Calculated properties

At the r2SCAN level, orthorhombic Al4Co2IrNi (space group No. 25) shows a calculated energy gap of 0.00 eV.

According to MACE-MPA-0 (machine-learned potential), orthorhombic ordered W0.75Mo0.25O3 (space group No. 47) has a cell volume per atom of 14.4 Å³ per atom.

At the PBEsol level, trigonal ordered In2.5Al0.5N2P (space group No. 156) (+2% strain along the [11-20] axis, no transverse cell relaxation) shows an average DOS within approximately ±0.4 eV of the Fermi level of 0.101 states/eV per atom, an E_strain of 2.836 meV atom⁻¹ and a uniaxial stress σ (positive in tension) of 2.761 GPa.

At the HSE06 level, Ag2ZnSiSe2Te2 (space group C2) shows a calculated energy gap of 1.22 eV.

At the r²SCAN+rVV10 level, RuPdGe2Si2 (space group R-3m) (on the lattice of RuNiGe2Si2) shows a calculated energy gap of 0.00 eV.

According to HSE06, trigonal ordered Mg0.5Cd0.25Zn0.25S (space group No. 156) (under biaxial strain of +1.2% in the (0001) plane) has a strain perpendicular to the (0001) plane of -0.956 %.

At the MACE-MPA-0+D3(BJ) (machine-learned potential) level, C5H3Cl2HgI2P (space group C2/c) (remark: without LO-TO splitting) shows a top zone-centre optical mode of 3069 cm-1.

According to SevenNet-0 (machine-learned potential), orthorhombic Al12IrRh3 (space group No. 44) has a cell volume per atom of 15.6 Å³ per atom.

At the r2SCAN level, monoclinic BaFeNO5 (space group No. 8) shows a largest local spin magnetic moment μ_spin of 3.760 μ_B.

According to HSE06, MgCd3Se4 (space group C2/m) has a calculated energy gap of 0.67 eV.

According to SevenNet-l3i5+D3(BJ) (machine-learned potential), monoclinic ordered Al0.5Ga0.5Te (space group No. 8) has a VRH shear modulus G of 10.98 GPa, a VRH Young's modulus of 28.96 GPa and a VRH Poisson's ratio of 0.319.

At the vdW-DF3-opt2 level, tetragonal GeLaNNi (space group No. 129) shows a cell volume per atom of 15.9 Å³ per atom.

At the optPBE-vdW level, orthorhombic PbS4SnZn2 (space group No. 47) shows a calculated energy gap of 0.00 eV.

According to PBEsol, tetragonal FeTi2 (space group No. 139) (under biaxial strain of +1.5% in the (110) plane) has an average DOS within approximately ±0.2 eV of the Fermi level of 1.218 states/eV per atom, a mean Fermi speed of 2.391 10⁵ m/s, an E_strain of 3.387 meV atom⁻¹ and an average of the two in-plane principal stresses (tension taken as positive) of 3.217 GPa.

At the PBEsol level, tetragonal InNiPdSn (space group No. 99) shows a formation energy from the elements of -0.24 eV/atom.

At the r2SCAN level, monoclinic AgB2Ba2Se6 (space group No. 12) shows an average DOS within approximately ±0.4 eV of the Fermi level of 0.190 states/eV per atom.

According to SevenNet-0 (machine-learned potential), Y4Ge2SeS (space group R3m) has a VRH shear modulus G of 23.02 GPa, a VRH Young's modulus of 62.12 GPa, an elastic modulus C11 of 86.70 GPa, an elastic modulus C12 of 44.94 GPa, an elastic modulus C13 of 65.37 GPa and an elastic modulus C33 of 118.1 GPa.

According to LDA+U, orthorhombic Se5V2 (space group No. 59) has a calculated energy gap of 0.52 eV.

According to rMS-RPBEl, TiC (space group P63/mmc) (at 8 GPa) has an average DOS within approximately ±0.2 eV of the Fermi level of 0.244 states/eV per atom and a mean Fermi speed of 4.506 10⁵ m/s.

At the PBEsol level, tetragonal ordered Mg0.5Zn0.5O (space group No. 122) (under biaxial strain of +1.5% in the (001) plane) shows a calculated minimum direct band gap of 1.858 eV. Experimentally, Mg0.5Zn0.5O (alloy, P63mc) has a band gap of 4.5 eV (film).

According to PBEsol, rhombohedral B2BiKO6 (space group No. 148) has a me* of 1.03 mₑ.

At the r2SCAN level, orthorhombic Co6Fe5In (space group No. 71) (under biaxial strain of -1.6% in the (001) plane) shows an average DOS within approximately ±0.4 eV of the Fermi level of 0.281 states/eV per atom, a spin polarization around the Fermi energy of 1.63 %, a largest local spin magnetic moment μ_spin of 3.100 μ_B, an E_strain of 8.266 meV atom⁻¹ and an average of the two in-plane principal stresses (tension taken as positive) of -7.063 GPa.

At the PBEsol level, trigonal N2Sn2TiY3 (space group No. 156) shows an elastic modulus C33 of 214.1 GPa, an elastic modulus C44 of 69.13 GPa, a VRH Poisson's ratio of 0.251, a longitudinal acoustic velocity (polycrystalline average) of 5.498 km s⁻¹, a polycrystalline transverse sound velocity of 3.171 km s⁻¹ and a ΘD (elastic) of 396.5 K.

At the r²SCAN+rVV10 level, orthorhombic Al6Co5 (space group No. 71) (remark: doubtful: it includes the strain energy of another functional's geometry) shows a formation energy from the elements of -0.47 eV/atom.

At the r2SCAN level, tetragonal As4Hf2Ni4Zr (space group No. 121) (using the Hf2ZrNi4Sb4 cell parameters) (remark: doubtful) shows a me* of 0.54 mₑ.

According to SCAN, cubic MgPZr3 (space group No. 221) has a formation energy from the elements of -0.41 eV/atom.

According to rev-vdW-DF2, rock-salt CaO (space group Fm-3m) has a bulk modulus B of 110 GPa. In the lab, it shows a bulk modulus of 113 GPa (lime, 298 K).

At the PBEsol level, cubic CGaV3 (space group No. 221) shows a net spin moment of 0.28 Bohr magnetons per atom.

At the PBEsol level, PdPtNi4B2 (space group Amm2) shows an average DOS within approximately ±0.2 eV of the Fermi level of 0.667 states/eV per atom.

According to PBEsol, orthorhombic Mn3Nb2Ru3 (space group No. 65) (using the Nb2V3Ru3 cell parameters) has a calculated energy gap of 0.00 eV.

According to HSE12s, Fe5Pt4Ni (space group P4/mmm) (-1.5% uniaxial strain along [001]) has a net spin moment of 1.91 Bohr magnetons per atom.

At the PET-OMAD-S (machine-learned potential) level, orthorhombic Sb3Sc4Se (space group No. 65) (under biaxial strain of -0.5% in the (001) plane) shows an E_strain of 0.508 meV atom⁻¹ and an average of the two in-plane principal stresses (tension taken as positive) of -0.702 GPa.